Formula	Space group	System	Functional	Remark	Result	measured
Co2Pt3Ni	P-3m1	(0001) surface, 19.3 Å film	PBEsol	-	calculated band gap 0.00 eV	-
intermetallic CoPtNi3Al3	No. 6	neutral interstitial C (C(i)), 24-site supercell	PBEsol	-	density of states within about 0.4 eV of the Fermi level 0.537 states/eV per atom	-
ErCuAl	P-62m	-	TASK	-	net moment 1.05 μB/atom	saturation moment per atom 2.42 μB (Fe2P type, printed per rare-earth atom)
hafnium tantalum niobium carbide (Hf3Ta2NbC6)	No. 2	neutral Ta vacancy defect (Vac(Ta)), 24-site supercell	MS-B86bl	-	density of states within about 0.4 eV of the Fermi level 0.243 states/eV per atom	-
L12 Fe3Ga	Pm-3m	Ir substituting for Ga, 1 in 8	MS-PBEl	-	density of states within about 0.4 eV of the Fermi level 0.625 states/eV per atom; spin polarisation near the Fermi level -31.25 %; net spin moment of the cell 58.63 μB; largest spin moment on one atom 2.507 μB	-
cesium silver cobalt chloride (Cs2AgCoCl6)	No. 164	-	HSE06	-	calculated band gap 2.72 eV	-
nickel tin oxide (NiSnO3)	No. 148	(10-11) surface, thickness t = 8.6 Å	PBEsol	-	net moment 0.40 μB/atom	-
intermetallic TiNi5Cu2	No. 139	-	r2SCAN	-	density of states within about 0.4 eV of the Fermi level 0.827 states/eV per atom	-
intermetallic Ti4CoSn(101) slab	No. 124	thickness t = 6.0 Å	LDA	doubtful: it includes the strain energy of another functional's geometry	surface energy 1.74 J/m2	-
intermetallic SrCoNi2	No. 166	-	PBEsol	-	calculated band gap 0.00 eV	-
NaY2AgSe4	P2/m	neutral Ag-on-Se antisite (next to 1 Ag, 2 Na and 3 Y), 32-atom cell	DD-r2SCANH	-	calculated widest gap near the Fermi level 2.475 eV; calculated gap between filled and empty levels 0.000 eV	-
Ti4HfC2N3	No. 107	-	HISS	-	density of states within about 0.2 eV of the Fermi level 0.247 states/eV per atom	-
cobalt gallium germanide (Co2GaGe2)	No. 164	(0001) surface, thickness t = 9.4 Å	HSE06	doubtful: it includes the strain energy of another functional's geometry	surface energy 1.31 J/m2	-
gold copper germanide (Au2Cu8Ge)	-	(100)-oriented film, ~13 Å thick, indexed on the ordered crystal's axes, outermost Au replaced by Ag	LDA	-	work function 5.02 eV	-
strontium tin oxide (Sr2SnO4)	No. 138	Ge-for-O substitution (Ge(O)) (site 1 of 3), substituted fraction x = 1/16	HSE06	doubtful	calculated widest gap near the Fermi level 1.100 eV; net spin moment of the cell 0.500 μB; largest spin moment on one atom 0.275 μB	undoped Sr2SnO4 (Cmce): optical gap 4.6 eV (roughly, at an unstated temperature, by optical absorption)
HfCs2Cl4Br2(001) slab	No. 12	thickness t = 12.2 Å	HSE06	-	calculated smallest direct gap 5.107 eV	-
Nb5Cr4Fe	P4/mmm	-	optB88-vdW	-	density of states within about 0.2 eV of the Fermi level 0.790 states/eV per atom; spin polarisation near the Fermi level 2.72 %; largest spin moment on one atom 0.873 μB	-
barium strontium oxide (Ba5SrO6)	No. 12	-	HSE06	doubtful	mean electron mass 0.50 m_e	-
HfNb2Ge	Cmcm	-	PET-OMat-S (machine-learned potential)	-	bulk modulus 154 GPa	-
silver copper sulfide (AgCuS)	No. 63	Se-for-S substitution (Se(S)), substituted fraction x = 1/8	r2SCAN	-	lattice constant a 3.946 Å; lattice constant b 6.829 Å; lattice constant c 8.247 Å; mean distance from the doped site to its 5 nearest neighbours 2.467 Å; change in volume per atom 1.007 %	-
intermetallic Ba2Ca7	No. 162	-	PBEsol	-	energy of formation 0.03 eV/atom	-
intermetallic TiTa3Co8	No. 115	vanadium-for-Ta substitution (next to 12 Co and 4 Ta), substituted fraction x = 1/6	PBEsol	-	substitution energy 0.52 eV	-
intermetallic NbCo	No. 62	-	PBEsol+DMFT	-	largest lasting moment of a d shell in the paramagnet 0.127 μB; largest instantaneous moment of a d shell 1.740 μB; mass enhancement of the quasiparticles 1.241	-
silver rhodium bromide (Ag2RhBr6)	No. 162	two-dimensional crystal, 2L	rVV10	-	work function 6.29 eV	-